Formula; Symmetry; Case; Functional; Volume [Å³/atom]; measured
ordered Cd0.6Mg0.4Se; Imm2, #44; -; PET-OMAD-S (machine-learned potential); 27; -
Cd3PdGa3Sn2; P-62m; -; PET-MAD-S 1.6 (machine-learned potential); 21; -
Ti3V2N4; C2/m, #12; pressure: 4 GPa; r²SCAN; 10; -
BaAuP; P-6m2; +0.5% uniaxial strain along [0001]; GGA-PBEsol; 25; -
PtTiGeSi; P4mm, #99; -; GGA-PBEsol; 15; -
Mn2CoSi3; Cmmm, #65; +3% uniaxial strain parallel to [100]; GGA-PBEsol; 13; -
CoSn; Pm-3m, #221; -; r2SCAN-L; 16; -
D019 Fe3Ga; -; moments aligned in the same direction; LDA; 11; Fe3Ga (Pm-3m): volume = 12.67 Å³/atom (diffraction)
Ta6W5Nb; Immm, #71; -; r²SCAN; 17; -
CS2; Cmce; -; r2SCAN+D3(BJ); 26; -
C6H2Br2N2O; P212121; -; r2SCAN+D3(BJ); 14; volume = 13.87 Å³/atom (200 K, diffraction)
ordered Ge0.5Sn0.5S0.25Te0.625Se0.125; P2/m, #10; under biaxial strain of -1.5% in the (001) plane; r²SCAN; 26; -
MoAl5; R32, #155; -; r²SCAN; 15; MoAl5 (R-3c): volume = 15.47 Å³/atom (diffraction)
Rb2LiNF6; Fm-3m, #225; -; r²SCAN; 13; -
Hg3S2Se; R3m; -; PET-OMat-S (machine-learned potential); 28; -
chalcopyrite CdSnAs2; -; -; PET-OMat-S (machine-learned potential); 30; -
InGa3AsBi3; Amm2; -; r²SCAN; 31; -
Pt6AgAu; P4/mmm, #123; under biaxial strain of -3% in the (001) plane; r²SCAN; 15; -
Ti4FeAl5; P4/mmm; -; r²SCAN; 15; -
Hf2TiFe4Ge4; Immm, #71; -; MACE-MPA-0 (machine-learned potential); 15; -
PdNi7Si8; Cm, #8; -; r²SCAN; 12; -
MgPtNiIn; F-43m; -; PET-OMat-S (machine-learned potential); 16; -
Cu4NiAl5; P4/mmm, #123; -; r²SCAN; 13; -
CuCa2GaTe4; I-42m, #121; -; r²SCAN; 35; -